Computed values

Compound & Symmetry & Case & Functional & Calculated E$_{gap}$ [eV] & measured \\
\hline
orthorhombic CoP & - & (001) surface, t$_{film}$ = 8.2 Å & GGA-PBE & 0.0 & - \\
Eu$_3$Zn$_6$AsP$_5$ & #157 & - & GGA-PBEsol & 0.0 & - \\
SrCaC2O6 & Pmc21 & - & r²SCAN & 5.5 & - \\
Y$_2$O$_2$BrCl & #99 & - & GGA-PBE & 4.7 & - \\
orthorhombic GeS & - & ultrathin sheet, 1L & GGA-PBE & 1.7 & GeS (Pnma): band gap 1.6 eV (nanostructure, 60 layers, absorption edge) \\
B1 AgCl & - & (001) surface, t$_{film}$ = 11.2 Å & HSE06@PBE & 2.6 & bulk AgCl (Fm-3m): band gap 3.25 eV \\
TaV$_3$P$_4$ (tantalum vanadium phosphide) & #8 & - & GGA-PBEsol & 0.0 & - \\
CsAuO & I4/mmm & - & PBE+D3(BJ) & 1.4 & - \\
HgZnSSe & P3m1 & (11-20) surface, 6.0 Å film & HSEsol & 2.5 & - \\
CdSnAsP & #9 & - & PBE0 & 1.2 & - \\
In$_5$GaSe$_4$S$_2$ & #8 & ultrathin sheet, 1L & r²SCAN+D3(BJ) & 2.0 & - \\
AuBe intermetallic & #198 & (001) surface, t$_{film}$ = 11.6 Å & r²SCAN+D3(BJ)-ATM & 0.0 & bulk AuBe (P213): band gap 0 eV (a metal, no gap) \\